Computed values

We ran vdW-DF2 on PtTe2 (space group P-3m1) (remark: doubtful: it relaxed to a cell whose proportions differ from the given one's by over 8%) and found that its Debye temperature (elastic) is 143.8 K.
We ran MACE-MPA-0 (machine-learned potential) on ordered Ge$_{0.5}$Sn$_{2.5}$N$_4$ (space group Pm, #6) (under biaxial strain of +1% in the (001) plane) and found that its cell volume per atom is 16 Å3/atom.
We ran MACE-MPA-0 (machine-learned potential) on rocksalt silver monochloride and found that its cell volume per atom is 22 Å3/atom. As measured, AgCl (Fm-3m) has a volume of 21.33 Å³/atom (diffraction).
We ran CHGNet 0.3.0+D3(BJ) (machine-learned potential) on perovskite barium zirconium trisulfide ((010) plane strained biaxially by +3%, remaining dimensions unchanged) and found that its energy difference ΔE with respect to the unstrained lattice is 17.75 meV atom⁻¹ and its avg. in-plane stress (+ = tension) is 3.604 GPa.
We ran GGA-PBEsol on Cu2MnSiTe4 (space group I-42m) (at 4 GPa) and found that its net magnetic moment μ is 0.6 μ_B/atom.
We ran GGA-PBE on Fe$_2$CoAu (space group P4/mmm, #123) (under biaxial strain of -1.5% in the (110) plane) and found that its cell volume per atom is 13 Å3/atom.
We ran r²SCAN on LuFe$_3$B$_4$O$_{12}$ (space group R32, #155) and found that its max. atomic spin moment m$_s$ is 4.200 μB.
We ran GGA-PBEsol on ordered Hg$_{0.5}$Zn$_{0.5}$Te (space group P$\bar{4}$m2, #115) and found that its cell volume per atom is 31 Å3/atom.
We ran GGA-PBEsol on GaAl$_2$B$_2$N$_5$ (space group R3m, #160) (R3m ordered phase, 12% dissimilar pairs) and found that its theoretical bandgap is 2.3 eV.
When Ti$_2$TaNbB$_8$ (space group Pmmm, #47) (under biaxial strain of +3% in the (100) plane) is calculated with GGA-PBEsol, the electronic density of states near the Fermi level (within about 0.4 eV) is 0.271 states/eV per atom, the energy difference ΔE with respect to the unstrained lattice is 30.04 meV atom⁻¹ and the avg. in-plane stress (+ = tension) is 17.60 GPa.
We ran GGA-PBEsol on CoMnCTe (space group Pmn21) and found that its net magnetic moment μ is 0.6 μ_B/atom.
When Na2SnCl6 (space group P4/mnc) is calculated with GGA-PBE, the m$_h$* (harmonic average over directions) is 2.595 m₀.
When Fe$_3$Co$_3$Cd$_2$C$_2$ (space group P4mm, #99) is calculated with GGA-PBEsol, the cell volume per atom is 11 Å3/atom.
We ran GGA-PBE on TaNb$_2$C$_3$ (space group Cmmm, #65) and found that its electronic density of states near the Fermi level (within about 0.4 eV) is 0.334 states/eV per atom.
When FeCo3 (space group Pmmm) (-2% uniaxial strain along [010]) is calculated with GGA-PBEsol, the largest Fe–ligand distance in the first coordination shell is 2.490 angstrom and the mean lateral strain ε$_{lat}$ is 0.831 %.
We ran PBE+D3(BJ) on 1T-PtS2 (space group P-3m1) (on the lattice of PtSe2) and found that its lowest ω$_{opt}$(Γ) (< 0 if imaginary) is 251.1 cm^-1.
We ran GGA-PBE on chromium(III) tantalate (space group I4$_1$md, #109) (under biaxial strain of +2% in the (001) plane) and found that its net magnetic moment μ is 0.5 μ_B/atom.
When sodium nitrite (space group Imm2, #44) (under biaxial strain of -2.4% in the (100) plane) is calculated with PBE0@PBE, the theoretical bandgap is 5.2 eV. Experiment gives unstrained NaNO2 (Imm2) an optical gap of 3.22 eV (77 K, optical absorption onset).
We ran HSE06@PBE on Al$_6$P$_3$As$_2$Sb (space group C2, #5) ([010]–[001] shear strain: +3.6%) and found that its theoretical smallest direct gap is 1.644 eV.
We ran WC on MoSTe (space group R3m, #160) and found that its theoretical smallest direct gap is 1.515 eV.
When τ-manganese aluminum (space group P4/mmm, #123) is calculated with DFT-LDA, the net magnetic moment μ is 1.1 μ_B/atom.
We ran PET-OMat-S (machine-learned potential) on Ge3Hf3N8 (space group C2) and found that its cell volume per atom is 13 Å3/atom.
When wurtzite cadmium monosulfide (space group P6$_3$mc, #186) is calculated with GW (G0W0 from PBE), the theoretical bandgap is 2.2 eV. In the lab, it shows a band gap of 2.42 eV.
When B1 zirconium(III) nitride (at 4 gigapascals) is calculated with TPSS, the cell volume per atom is 12 Å3/atom. Measurements on ZrN (Fm-3m) at ambient pressure find a volume of 11.99 Å³/atom (diffraction).
When yttrium oxyselenide (space group P$\bar{3}$m1, #164) is calculated with GGA-PBEsol, the cell volume per atom is 17 Å3/atom.
We ran PBE+D3(BJ) on PtMoSe$_3$Te (space group P3m1, #156) and found that its electronic density of states near the Fermi level (within about 0.2 eV) is 0.556 states/eV per atom.
When In2AlN3 (space group Cm) is calculated with MACE-MPA-0 (machine-learned potential), the E$_{form}$ is -0.4 eV atom⁻¹.
We ran PET-OMat-S (machine-learned potential) on PtNiGe$_2$ (space group Pmn2$_1$, #31) (under biaxial strain of -1% in the (001) plane) and found that its cell volume per atom is 15 Å3/atom.
When CrTi$_2$TaC$_4$ (space group Cmmm, #65) (+1% uniaxial strain parallel to [001]) is calculated with GGA-PBE, the cell volume per atom is 10 Å3/atom.
We ran PET-MAD-S 1.6 (machine-learned potential) on AuCuSnIn (space group P3m1) and found that its second-order elastic constant C$_{44}$ is 33.06 GPa and its Poisson's ratio from the Hill-averaged bulk and shear moduli is 0.394.
When corundum-type In2O3 (space group R-3c) (-0.8% biaxial strain in the (0001) plane) is calculated with GGA-PBEsol, the out-of-plane strain ε$_⊥$ for the (0001) orientation is 0.885 %.
When θ-Al2O3 (space group C2/m) is calculated with GGA-PBE, the theoretical bandgap is 4.5 eV. Experimentally, it has a band gap of 7.4 eV (θ).